compound, symmetry, system, method, remark, volume per atom [Å3/atom], experiment
cubic Co₂₂B₆Sb, Fm3̄m, -, DFT (PBE), -, 10, -
hexagonal Sc₂AlP₃, P6̄m2, -, MACE-MPA-0 (machine-learned potential), -, 18, -
orthorhombic Ga₂Al₃Sb₅, Imm2, "(100) biaxial strain, ε = -0.75%", r2SCAN meta-GGA, -, 29, -
orthorhombic ZrTiSi₄, Amm2, -, PET-OMat-S (machine-learned potential), -, 16, -
hexagonal In₂SeS, P6̄m2, "(0001) biaxial strain, ε = -1.5%", PBE+D3(BJ), -, 27, -
monoclinic GeSi₅N₈, Pm, "(100) biaxial strain, ε = -1.5%", GFN1-xTB (tight binding), -, 11, -
tetragonal CaTl₂Si₂, P4mm, "(110) biaxial strain, ε = +0.5%", DFT (PBE), -, 30, -
orthorhombic Ti₂Nb₂CN₃, Pmmm, "(100) biaxial strain, ε = +1%", DFT (PBEsol), -, 10, -
Cu2InAlO4, P-3m1, -, DFT-LDA, -, 11, -
CoPtCu, I4mm, -, PET-OMat-S (machine-learned potential), -, 13, -
hexagonal WMoSe₂Te₂, P6̄m2, -, PBE+D3(BJ), -, 22, -
CoPt4Al7, P2/m, at 4 GPa, DFT (PBE), -, 17, -
orthorhombic SiO₂, Ima2, "(001) biaxial strain, ε = +1%", revPBE+D3, doubtful: it relaxed to a cell whose proportions differ from the given one's by over 8%, 17, unstrained SiO2 (P3121): volume 12.58 Å³/atom (diffraction)
Li2NbBiO6, R3, +4.5% biaxial strain in the (0001) plane, optB88-vdW, -, 13, -
hexagonal Y₅Ni₁₉B₆, P6/mmm, -, DFT (PBE), -, 12, -
hexagonal NaBeSb, P6₃/mmc, "(0001) biaxial strain, ε = -1.6%", r2SCAN meta-GGA, -, 22, unstrained NaBeSb (P63/mmc): volume 23.10 Å³/atom (diffraction)
tetragonal MgHgS₂, P4̄m2, "(001) biaxial strain, ε = -1.2%", DFT (PBE), -, 25, -
TaP, I41md, -, r2SCAN meta-GGA, -, 16, -
orthorhombic AlB₇N₈, Fmm2, -, PBE+D3(BJ), -, 9, -
rhombohedral Cd₂SeTe, R3̄m, "(0001) biaxial strain, ε = -2.4%", DFT (PBEsol), -, 24, -
tetragonal BaSr₂Sn₃O₉, P4/mmm, "(001) biaxial strain, ε = +1.6%", DFT (PBEsol), -, 14, -
tetragonal PbBaZr₂O₆, P4/mmm, -, MACE-MPA-0 (machine-learned potential), -, 15, -
GeSi5, C2/m, -, PET-OMat-S (machine-learned potential), -, 21, -
rhombohedral PbSiCSn, R3m, -, rev-vdW-DF2, -, 21, -